| compound | symmetry | system | theory | volume per atom [Å3/atom] | experiment |
|---|---|---|---|---|---|
| ordered PtGa$_{1.75}$Al$_{0.25}$ | Amm2, no. 38 | - | WC | 17.5 | - |
| Lu$_3$In$_2$P$_5$ | C2/m, no. 12 | - | LDA | 20.2 | - |
| Ti$_2$TaNbN$_4$ | R3m, no. 160 | - | PET-OMAD-S (machine-learned potential) | 9.9 | - |
| ScNbO4 | P-4m2 | - | LAK | 11.0 | - |
| Sn$_3$GeSi$_2$N$_8$ | Pm, no. 6 | 2 GPa | GGA-PBEsol | 13.2 | - |
| ordered InTe$_{0.5}$Se$_{0.5}$ | P6$_3$mc, no. 186 | - | r2SCAN+D4 | 33.1 | - |
| LaLiOS | P4/nmm, no. 129 | - | vdW-DF-cx | 17.4 | - |
| A15 Ta3Au | Pm-3n | -3% biaxial strain in the (110) plane | EAM (force field) | 18.5 | unstrained Ta3Au (Pm-3n): volume = 17.78 Å³/atom (diffraction) |
| NaPSeTe | P3m1, no. 156 | 3 GPa | GGA-PBEsol | 28.3 | - |
| PtIn$_2$ | Fm$\bar{3}$m, no. 225 | - | SCAN | 21.3 | volume = 21.37 Å³/atom (diffraction) |
| ordered Si$_{0.5}$Ge$_{0.5}$ | R3m, no. 160 | - | GFN1-xTB (tight binding) | 23.1 | - |
| TiSnSi$_2$O$_8$ | Pm, no. 6 | - | MACE-MPA-0 (machine-learned potential) | 9.8 | - |
| Mo2SiGe3 | Pm | +3% biaxial strain in the (001) plane | r²SCAN | 16.0 | - |
| W2PtSi5 | P4/mmm | - | PET-OMat-S (machine-learned potential) | 14.3 | - |
| L12 Fe$_3$Pt | - | -1% (001) biaxial strain | EAM (force field) | 11.9 | unstrained Fe3Pt (Pm-3m): volume = 14.49 Å³/atom (diffraction) |
| LiZnPS4 | I-4 | -1.5% biaxial strain in the (001) plane | GGA-PBEsol | 20.6 | unstrained LiZnPS4 (I-4): volume = 20.96 Å³/atom (diffraction) |